Within DD-RSH-CAM, Cu₃TaSe₂Te₂ (Cmm2) is found to have a calculated Eg (direct) of 2.634 eV.

Within PBEsol, Ag₂InGaTe₄ (I-4) (external pressure of 4 GPa) is found to have a calculated Eg (direct) of 0.416 eV. Experiment gives AgGa0.5In0.5Te2 (alloy, I-42d) a band gap of 1.12 eV (film, 295 K, optical absorption edge).

Within HSE06, AcInF₆ (R-3m) (external pressure of 8 GPa) is found to have a calculated Eg (direct) of 7.660 eV.

RbLiCd₃O₄ (Cm) (uniaxially strained by +1% along [010]) was studied in PBEsol, where its calculated Eg (direct) equals 0.785 eV.